- TaNb3O8 (Cmmm): GGA-PBE N(E) within ~0.4 eV of EF 0.484 states/eV per atom
- AgI (I-4m2), neutral I vacancy (V_I), +3% biaxial (001) strain, 32-atom supercell, Ag-rich conditions: GGA-PBE (remark: doubtful) formation enthalpy 2.27 eV
- Au2Cu (P-3m1), (0001) slab, 13.3 Å thick film: PET-OMat-S (machine-learned potential) surface energy γ 0.62 J/m^2
- cuprite (Cu2O): LDA B0 148 GPa; vs lab value: bulk modulus = 111.96 GPa (Cu2O type, adiabatic, Hill average from single-crystal elastic constants, ultrasonic pulse)
- WSeTe (P-3m1), sheet, 1 layer: rev-vdW-DF2 average nearest-neighbor distance 2.614 Å, vertical height h between the lowest and highest atoms 3.510 Å, lattice parameter a 3.415 Å
- FeB4, thin film exposing the (010) face, ~8 Å thick, outermost B replaced by Ga: GGA-PBE work function Φ 4.51 eV
- LaI3 (R-3), nanosheet, 2 monolayers: PBE+D3(BJ) calculated bandgap 3.05 eV; vs lab value: bulk LaI3 (Cmcm): band gap = 3.3 eV
- LaCuOSe (P4/nmm), (100) slab, 8.0 Å thick film: HSE ionisation energy 4.20 eV
- Ba3SrSi8 (C2/m), substitutional Ge impurity at the Si site (Ge_Si) (site 3 of 4), substituted fraction x = 1/24: GGA-PBEsol N(E) within ~0.4 eV of EF 0.329 states/eV per atom
- Ru2GeSi (P4/mmm), As substituting for Si, 12.5% As: r²SCAN N(E) within ~0.4 eV of EF 0.198 states/eV per atom
- Sc2TaNbO8 (Cmmm): r²SCAN+D3(BJ)-ATM formation enthalpy -3.39 eV/atom
- OICl (R-3), substitutional F impurity at the O site (F_O), substituted fraction x = 1/12: GGA-PBEsol ΔE_sub -0.71 eV
- SnGe3C4, sheet: GGA-PBEsol ionisation energy 4.83 eV
- CoAlO3 (R-3), (0001) surface, 17.1 Å film: TPSS (remark: doubtful: it includes the strain energy of another functional's geometry) surface energy γ 1.59 J/m^2
- B1 BaO, (001) slab, 8.2 Å thick film: r²SCAN surface energy γ 0.44 J/m^2
- HfO2, thin film exposing the (001) face, thickness ≈ 8 Å: GGA-PBEsol lattice parameter a 6.803 Å, unit-cell edge length b 6.803 Å, average nearest-neighbor distance 1.993 Å, vertical height h between the lowest and highest atoms 6.401 Å
- CsNbWO6 (Imma), neutral Cs vacancy (V_Cs), periodic cell with 36 atoms: vdW-DF-cx net spin magnetisation per cell 0.941 μB, largest atomic spin magnetic moment 0.142 μB
- FeB-type HfSi (Pnma), (010) slab, 7.6 Å thick film: GGA-PBE average nearest-neighbor distance 2.548 Å, separation of the film's two opposite outermost atomic planes 5.845 Å, minimum nearest-neighbour distance 2.417 Å
- RuRh2CoAl4 (P4mm): GGA-PBEsol wavenumber of the lowest-lying optical phonon at the Brillouin zone centre (negative if imaginary) 100.7 cm^-1
- Ti2CN (R-3m), (11-20) slab, 9.0 Å thick film: GGA-PBEsol surface energy γ 3.53 J/m^2
- Zn6SeTe5 (P3m1): PBE+D3(BJ) calculated largest gap near EF 0.776 eV, calculated occupied-unoccupied gap 0.776 eV
- Zn2SSe (R3m), (11-20) slab, 3.9 Å thick film: GGA-PBEsol calculated bandgap 2.65 eV
- tetragonal Pt2Si, substitutional Ni impurity at the Pt site (Ni_Pt), substituted fraction x = 1/16: PET-OMat-S (machine-learned potential) ΔE_sub 0.52 eV
- NbVW2S7Se (Pm): LDA+SOC calculated bandgap 0.00 eV